First-principles data

When the (0001) surface of Al2S3 (P31c) is calculated with r2SCAN+rVV10 (remark: may be polar), the surface energy is 0.25 J/m².
We ran r²SCAN on VCoB3 (Cmcm) and found that its mean atomic volume is 7.7 Å³/atom. Experiment gives it a volume of 7.95 Å³/atom (diffraction).
When AgInZrF8 (P-1) is calculated with derived from HSE06, and from the study of self-trapping (r2SCAN, with the carrier's self-interaction removed), with any spin-orbit correction, the calculated band gap (including any spin-orbit correction) minus the self-trapped hole level depth is 2.24 eV.
When strontium metatantalate (P4/mmm) is calculated with HSE06, the calculated min. direct gap is 4.23 eV. When SrTa2O6 (orthorhombic, Pnma) is measured, the band gap is 4.4 eV.
We ran RPBE on LaBiO (P4/nmm) (compare: mixture) and found that its bandgap computed using the RPBE functional is 0.00 eV.
When cubic cadmium(II) telluride is calculated with r2SCAN+rVV10, the calculated density is 5.72 g/cc, the energy relative to the most stable decomposition products is -292 meV per atom and the crystal binding energy relative to isolated atoms is 2.42 eV/atom. Measurements on it find a density of 5.8 g/cm³ (zinc blende) and a cohesive energy of 99 kcal/mol (ZnS type, atomization enthalpy at 298 K, thermochemical cycle).
We ran the study of a defect (r2SCAN+rVV10, along one configuration coordinate) on a P substitutional on S in Si2H2S3 (Pnma) and found that its room-temperature spectral width of the acceptor emission is 0.43 eV and its Huang-Rhys factor of the defect is 6.4.
When NaAlSi (P4/nmm) is calculated with r2SCAN+rVV10, the mean specific surface energy of the Wulff polyhedron is 0.58 J/m², the Wulff area fraction of the main facet family is 41 %, the equilibrium crystal shape (ECS) flatness is 2.03, the elongation of the equilibrium crystal shape is 1, the Wadell sphericity of the Wulff polyhedron is 0.86 and the formation energy ΔEf for a 5 nm crystallite is -0.038 eV/atom.